compound & space group & system & theory & result & measured \\
\hline
parkerite-type Pd3Bi2Se2 & - & (0 0 1) facet & the study of adsorption in HSE06 (starting from r2SCAN's structures) & energy of adsorption of OH from the Heyd–Scuseria–Ernzerhof (HSE06) functional 0.65 eV; DFT-HSE06 adsorption energy of atomic oxygen 1.96 eV; atomic oxygen adsorption energy minus OH adsorption energy with the HSE06 hybrid functional 1.31 eV & - \\
ScTi9N9 & No. 2 & dilute Ta dopant & r²SCAN & enthalpy of dissolution per Ta atom 0.39 eV; Ta solution enthalpy at saturation 0.68 eV; change in crystal volume on incorporating a single tantalum impurity 1.9 Å^3 & - \\
Ho2Nb3Si4 & No. 62 & (0 1 1) facet & r²SCAN & vacuum work function 3.67 eV & - \\
K4Sn3Se8 & No. 68 & - & r2SCAN+rVV10 & magnetization M 0.00 μB per atom & - \\
ZrSn2F8 & No. 2 & (0 0 1) facet & r2SCAN+rVV10 & VBM depth below vacuum 6.51 eV & - \\
HfAl2 & Fd-3m & no spin & r²SCAN & crystallographic density Dx 7.52 g/cm^3; cohesion energy 5.02 eV per atom; electronic density of states at the Fermi level N(EF) 0.227 per eV per atom & HfAl2 (P63/mmc): density 7.532 g/cm³ (X-ray) \\
Cd2OS & I-42d & (110) surface & r2SCAN+rVV10 & semilocal electron affinity χ = E_vac − EC 5.44 eV; semi-local DFT ionization potential (IP) 6.05 eV & - \\
ScZn8In7P8S8 & No. 1 & (2 -1 4) facet & r²SCAN & specific surface energy 0.57 J m⁻² & - \\
K5GeAs3 & No. 62 & (1 0 0) facet & the study of adsorption in HSE06 (starting from r2SCAN's structures) & DFT-HSE06 adsorption energy of atomic sulfur -1.24 eV & - \\
Cu2C3Se3 & No. 2 & (1 1 1) facet & r²SCAN & vacuum work function 5.10 eV & - \\
Pb2P2O7 & P-1 & - & HSE06 & average volume per atom 14.6 Å3/atom & volume 13.86 Å³/atom (diffraction) \\
Sr2BN2F & Pnma & - & an optimally tuned hybrid with spin-orbit coupling & theoretical band-gap energy 4.76 eV & - \\
K2SrTaNb5Cl18 & No. 1 & - & HSE06 & theoretical band-gap energy 1.68 eV & - \\
TmNb2Al4 & No. 139 & (3 0 1) facet & r2SCAN+rVV10 & specific surface energy 2.09 J m⁻² & - \\
Ni6SnSb & No. 25 & - & r²SCAN & average volume per atom 12.5 Å3/atom & - \\
K2HgSnTe4 & No. 121 & - & r2SCAN+rVV10 & incompressibility 21 GPa & - \\
VNi15Al4 & No. 166 & - & r²SCAN & crystallographic density Dx 7.91 g/cm^3; decomposition energy ΔEd (compound minus competing phases) 3 meV atom⁻¹; cohesion energy 4.83 eV per atom; electronic density of states at the Fermi level N(EF) 0.63 per eV per atom & - \\
triclinic BiNbO4 & - & - & DD-r2SCANH with spin-orbit coupling & DD-r2SCANH minimum direct gap minus fundamental gap 0.01 eV & - \\
ZnBe3Te4 & No. 121 & - & r2SCAN with spin-orbit coupling & linear spin-splitting coefficient at the conduction band minimum (r2SCAN) 0.01 eV Å; r2SCAN Rashba fraction of the CBM spin texture 0.00 %; ΔE_valley (VBM, r2SCAN) 0.000 meV & - \\
K3Ag4Te4 & I-43m & - & r2SCAN+rVV10 & heat of formation -0.58 eV per atom & - \\
MgZrO3 & No. 148 & - & r2SCAN+rVV10 & magnetization M 0.00 μB per atom & - \\
Ca2AlCrO5 & No. 46 & - & r²SCAN & crystallographic density Dx 3.76 g/cm^3; decomposition energy ΔEd (compound minus competing phases) 0 meV atom⁻¹; cohesion energy 5.90 eV per atom & - \\
YAu2Si2 & No. 139 & - & r²SCAN & heat of formation -0.59 eV per atom & - \\
moissanite-6H (SiC) & - & point defect Mg_Si & the study of a defect (r2SCAN, against HSE06's band edges) & E_form (mid-gap Fermi level, growth conditions favoring the defect) 3.39 eV & - \\
Sc5Se6 & No. 12 & - & r²SCAN & heat of formation -1.94 eV per atom & - \\
spinel CdRh2O4 & - & (1 1 1) facet & GGA-PBEsol & specific surface energy 1.60 J m⁻² & - \\
Ne63Br & No. 225 & - & rev-vdW-DF2 & average volume per atom 23.3 Å3/atom & - \\
AgInMo2O8 & No. 15 & (1 1 -2) facet & r²SCAN & specific surface energy 0.49 J m⁻² & - \\
BiBO3 & No. 14 & neutral point defect Vac_Bi, Bi-rich & r²SCAN & E_f 6.70 eV & - \\
Ag32Sn7OsSe32 & No. 8 & - & HSE06 & theoretical band-gap energy 0.65 eV & - \\
W2CuAl5 & P4/mmm & - & r2SCAN+rVV10 & theoretical band-gap energy 0.00 eV & - \\
PbB4O7 & Pmn21 & - & r²SCAN & average volume per atom 8.6 Å3/atom & volume 8.58 Å³/atom (293 K, diffraction) \\